r²SCAN+D4 predicts that NbSe2Br2 (C2/m) has a density of 5.20 g/cm³ and an energy above competing phases of -15 meV/atom.
r2SCAN meta-GGA predicts that the $\mathrm{He_{i}}$ defect in Ni3 P4 Ta4 (Pm) has a change of the cell's net moment with one He atom added of 0.00 μB.
r²SCAN+U gives Ca2 K1 Li1 Mg2 Mn2 O24 P6 V2 (P1) a formation energy of -2.7 eV per atom.
an estimate of Ce³⁺'s light (PBEsol ΔSCF and a learned potential's force constants, scaled to measurement) predicts that lanthanum oxybromide (P4/nmm) has an estimated energy of Ce³⁺'s 5d-4f emission of 3.19 eV.
r2SCAN meta-GGA predicts that As1 Pt1 Sb1 (Pnma) has a bulk modulus of 106 GPa.
r²SCAN+rVV10 predicts that As1 Li2 Na1 (Fm$\bar{3}$m) has a shear modulus of 30 GPa and a Young's modulus of 71 GPa.
r2SCAN meta-GGA predicts that NdCoAsO (P4/nmm) has a volume of 17 Å³ per atom.
r²SCAN+D4 predicts that Au1 Cu2 Te3 (Cmcm) has a formation energy of 0.0 eV per atom.